Within r²SCAN, orthorhombic LaNiGe(101) (space group Pnma, #62) (spin polarization neglected) is found to have a work function of 2.31 eV. orthorhombic La2TeS2 (space group Immm, #71) was studied in r²SCAN+rVV10, where its volume equals 35.7 Å³/atom. rhombohedral LuScN2 (space group R-3m, #166) was studied in r²SCAN, where its bulk modulus equals 198 GPa. Within PBE, the (0001) surface of BaTh2Au2Si4 (space group P-6m2) is found to have a surface energy of 0.84 J/m2. Within r²SCAN, tetragonal SrZnF4 (space group I41/amd, #141) is found to have a density of 3.81 g/cm³, an energy above competing phases of 66 meV/atom and a cohesive energy of 4.48 eV/atom. Within r²SCAN, cubic strontium manganite is found to have a formation energy of -2.59 eV/atom. Within our DFT code (PBEsol), Si: the Si(001) surface with 1 C, 1 Ge and 1 H added, structure b64c11 is found to have an energy from the start of -3.90 eV. Within HSE06, orthorhombic Li2MgCl4 (space group Imma, #74) is found to have a computed least direct gap of 6.92 eV. Within the study of a defect (r²SCAN+rVV10, against HSE06's band edges, with one trapped carrier's self-interaction removed), substitutional Te on the I site in monoclinic AcMgI5 (space group P2/m, #10) is found to have a defect's formation energy in mid-gap, under the growth that favours it of -0.26 eV. The (210) surface of OsAl (space group Pm-3m) was studied in PBE, where its surface energy equals 2.61 J/m2. Within HSE06, monoclinic rubidium germanium bromide (RbGeBr3) (space group Pc, #7) is found to have a computed band gap of 2.51 eV. Measurements on RbGeBr3 (perovskite) find a band gap of 2.74 eV. The (31-1) surface of Ho2Mo2C3 (space group C2/m) was studied in RPBE, where its barrier to splitting adsorbed N2 in RPBE equals 1.51 eV, its barrier to splitting gaseous N2 in RPBE equals 0.78 eV, its energy of N2's fragments side by side in RPBE equals -0.70 eV, its transition-state energy for splitting N2 in RPBE equals 0.78 eV and its adsorption energy of whole N2 in RPBE equals -0.72 eV. trigonal ordered BSe0.5S0.5 (space group P3m1, #156) was studied in r²SCAN, where its formation energy equals -0.32 eV/atom. Within r²SCAN, NaBaBO3 (space group C2/m) is found to have a density of 4.50 g/cm³ and a cohesive energy of 5.71 eV/atom. Within HSE06, tetragonal Ti2IrCuSn2 (space group I-42d, #122) is found to have a computed least direct gap of 0.70 eV. rhombohedral Na5(N3)Cl4 (space group R-3m, #166) was studied in a fit to the RPA's screening (on r²SCAN's bands), where its inverse range of the screening equals 1.26 Å⁻¹. Within Quantum ESPRESSO (PBE, equivalent core), H3CO–Si–Si(NH)–F dimers is found to have a O 1s shift of -0.20 eV and a Si 2p shift of the right atom of 1.26 eV. Within r²SCAN, RbGaH2 (space group Pnma) is found to have a volume of 20.0 Å³/atom. In experiments on it, the volume is 19.94 Å³/atom (298 K, diffraction). orthorhombic dicesium trisulfide (Cs2S3) (space group Cmc21, #36) was studied in HSE06, where its computed least direct gap equals 2.47 eV. cubic ScAg2Al(110) (space group Fm-3m, #225) was studied in PBE, where its surface energy equals 1.16 J/m2. C15 LaRu2 (space group Fd-3m, #227) was studied in r²SCAN, where its formation energy equals -0.10 eV/atom. monoclinic strontium chromate (SrCrO4) (space group P21/m, #11) was studied in HSE06, where its computed band gap equals 3.96 eV. In experiments on SrCrO4 (P21/c), the band gap is 2.44 eV (powder, UV-visible diffuse reflectance). GaSb at +1.45% strain was studied in golden rule on k·p from HSE with spin-orbit coupling, exact exchange interpolated by composition, where its radiative coefficient B equals 2.34 10⁻¹⁰ cm³/s. Within HSE (33% exact exchange) defect energies in mass action, SnSe with 10^18.8 sodium dopant atoms per cubic centimetre, synthesized at 400 °C with the anion share set to 1 is found to have a log10 of the holes per cm³ of 18.88, a log10 of the compensating charge per cm³ of 13.59 and a supersaturation of -0.111 eV.